1. α-Ti in P63/mmc, +2.4% biaxial strain in the (10-10) plane: r2SCAN cell parameter along the c axis 4.745 Å, density 4.468 g/cm³, average nearest-neighbor distance 2.910 Å, minimum distance from Ti to its nearest neighbors 2.910 Å, first-shell Ti bond distance (max.) 3.007 Å, out-of-plane strain ε_⊥ for the (101̄0) orientation -1.925 %; vs measured: unstrained Ti (A3 (hcp), P63/mmc): a = 2.95, c = 4.688 Å; unstrained Ti (α, hexagonal, P63/mmc): density = 4.5 g/cm³
2. magnesium mercury oxide (MgHgO₂) in R3̄m: HSE06 c13 51.45 GPa, c33 426.3 GPa, c44 5.02 GPa, ν (Hill average) 0.364
3. ScCa₂IO₆ in R3: PBEsol (remark: without LO-TO splitting) highest phonon wavenumber at q = 0 (without LO–TO splitting) 647 cm^-1
4. Ca₄As₂BrI in R3̄m, [112̄0]–[11̄00] shear strain: +4.5%: PBEsol E_strained − E_unstrained 4.437 meV/atom, shear stress τ 1.106 GPa
5. Rb4AuI2Cl in P2/m, on the lattice of Cs4AuI2Cl: r2SCAN static dielectric constant 8.4
6. 15R-SiC in R3m, at 20 GPa: r2SCAN+D3(BJ)-ATM average high-frequency dielectric constant 6.446, long-wavelength refractive index n_∞ averaged over polarisation directions 2.539, Δn (n_e − n_o) 0.045; vs measured: SiC (15-layer polytype, R3m): size of the birefringence = 0.0474 (doped, at 584 nm, interference fringes in a prism); SiC (15R, R3m) at ambient pressure: electronic permittivity = 6.52 (in the basal plane, 300 K), refractive index = 2.65 (in the basal plane)
7. MoPt2-type Pt₂W, (001) plane strained biaxially by +2%: r2SCAN first-shell Pt bond distance (max.) 2.836 Å, out-of-plane strain ε_⊥ for the (001) orientation -1.285 %
8. epsilon-indium monoselenide, +1.5% strain along the [112̄0] axis, no transverse cell relaxation: MACE-MPA-0+D3(BJ) (machine-learned potential) softest optical mode frequency at q = 0 (negative if unstable) 16.60 cm^-1
9. HfCo2B2 in I4/mmm: GAM volume per atom 9.8 Å³ per atom
10. Sn3Ge3S3TeSe2 in Cm: LAK (remark: doubtful: it includes the strain energy of another functional's geometry) E_form -0.22 eV atom⁻¹
11. LiCu3TiTe4 in P-43m: HSE06 calculated smallest direct gap 2.077 eV
12. Mg₂NbAu₃ intermetallic in P4/mmm: LDA N(E) within ~0.4 eV of E_F 0.454 states/eV per atom
13. strontium yttrium copper selenide (SrYCuSe₃) in Cmcm: vdW-DF-cx effective mass of electrons 0.64 m0
14. Ta₃Ga₂ intermetallic in P4/mbm: PBEsol N(E) within ~0.2 eV of E_F 0.320 states/eV per atom, G_Hill 120.1 GPa, E_VRH 300.8 GPa, c11 352.0 GPa, c12 125.3 GPa, c13 141.0 GPa
15. LuCu₄Ga intermetallic in Cmmm: sX-LDA calculated band gap E_g 0.00 eV
16. Fe₅Ni intermetallic in P4/mmm: PET-OMat-S (machine-learned potential) (remark: not the ground state) volume per atom 11.6 Å³ per atom